Computed values

Within PET-OMat-S (machine-learned potential), Cu2BrI (#160) is found to have an elastic tensor component C44 of 9.90 GPa. Mg2AsBr (R3m) was studied in PET-OMat-S (machine-learned potential), where its elastic tensor component C44 equals 6.23 GPa. Within SevenNet-l3i5 (machine-learned potential), Li4NaF5 (#139) is found to have an elastic tensor component C44 of 38.20 GPa. Hf3Ru2 (P63/m) was studied in PBE, where its elastic tensor component C44 equals 33.00 GPa, its νH equals 0.397, its aggregate compressional wave velocity VP equals 3.920 km/s, its transverse wave speed cT in a polycrystalline solid equals 1.623 km/s and its ΘD (elastic) equals 201.7 K. Cs4RuPtF12 (#164) was studied in SevenNet-l3i5 (machine-learned potential), where its elastic tensor component C44 equals 4.68 GPa. Within SevenNet-0 (machine-learned potential), IrCu (#187) is found to have an elastic tensor component C44 of 56.27 GPa, a νH of 0.380, an aggregate compressional wave velocity VP of 4.752 km/s, a transverse wave speed cT in a polycrystalline solid of 2.090 km/s and a ΘD (elastic) of 294.5 K. Within SCAN, tungsten is found to have an elastic tensor component C44 of 138.5 GPa, a νH of 0.301, an aggregate compressional wave velocity VP of 5.277 km/s, a transverse wave speed cT in a polycrystalline solid of 2.813 km/s and a ΘD (elastic) of 375.6 K. As measured, it has a C44 of 160.7 GPa (single crystal, 298 K), a Poisson's ratio of 0.28 (bcc), a longitudinal speed of sound of 5.17 km/s, a transverse speed of sound of 2870 m/s (bcc) and a Debye temperature of 400 K (compiled low-temperature limit). Within PET-OMAD-S (machine-learned potential), bct silicon (#139) is found to have an elastic tensor component C44 of 41.60 GPa, a νH of 0.312, a theoretical Vickers hardness (Hv, empirical model) of 5.372 GPa, an aggregate compressional wave velocity VP of 7.687 km/s, a transverse wave speed cT in a polycrystalline solid of 4.016 km/s and a ΘD (elastic) of 483.8 K. In the lab, Si (Fd-3m) shows a Poisson's ratio of 0.223 (isotropic aggregate from single-crystal data), a microindentation hardness of 11.27 GPa and a transverse speed of sound of 5.4 km/s. In the lab, Si (diamond structure, Fd-3m) shows a longitudinal speed of sound of 8433 m/s. In the lab, Si (diamond, Fd-3m) shows a Debye temperature of 636 K (calorimetric, low-temperature limit). Within MACE-MPA-0+D3(BJ) (machine-learned potential), Hf3Zr2S3Se7 (#156) is found to have an elastic tensor component C44 of 10.24 GPa and a νH of 0.200. Within PET-MAD-S 1.6 (machine-learned potential), LuIn2Al (P4/mmm) is found to have an elastic tensor component C44 of 38.74 GPa, a νH of 0.270, an aggregate compressional wave velocity VP of 3.679 km/s, a transverse wave speed cT in a polycrystalline solid of 2.067 km/s and a ΘD (elastic) of 245.7 K. Co2FeZn (P4/mmm) was studied in MACE-MPA-0 (machine-learned potential), where its elastic tensor component C44 equals 119.2 GPa, its νH equals 0.284, its aggregate compressional wave velocity VP equals 5.827 km/s, its transverse wave speed cT in a polycrystalline solid equals 3.201 km/s and its ΘD (elastic) equals 464.8 K. palladium monosilicide (#221) was studied in PBEsol, where its elastic tensor component C44 equals 46.34 GPa, its νH equals 0.419, its aggregate compressional wave velocity VP equals 5.194 km/s, its transverse wave speed cT in a polycrystalline solid equals 1.943 km/s and its ΘD (elastic) equals 273.8 K. Within PET-OMAD-S (machine-learned potential), TaMoN2 (#156) is found to have an elastic tensor component C44 of 229.4 GPa, a νH of 0.241, an aggregate compressional wave velocity VP of 7.009 km/s, a transverse wave speed cT in a polycrystalline solid of 4.093 km/s and a ΘD (elastic) of 622.8 K. Within PBE, L12 Ni3Fe (#221) is found to have an elastic tensor component C44 of 131.5 GPa and a largest local magnetic moment (spin contribution) of 2.911 Bohr magnetons. In experiments on it, the C44 is 124 GPa (298 K) and the ordered moment is 3 μB (for Fe, ordered alloy, approximate value, neutron scattering). Within PET-OMat-S (machine-learned potential), CoNi4Cu5 (#187) is found to have an elastic tensor component C44 of 51.92 GPa, a νH of 0.322, an aggregate compressional wave velocity VP of 5.474 km/s, a transverse wave speed cT in a polycrystalline solid of 2.804 km/s and a ΘD (elastic) of 417.6 K. Ba2VRuO6 (#123) was studied in PET-OMat-S (machine-learned potential), where its elastic tensor component C44 equals 94.06 GPa.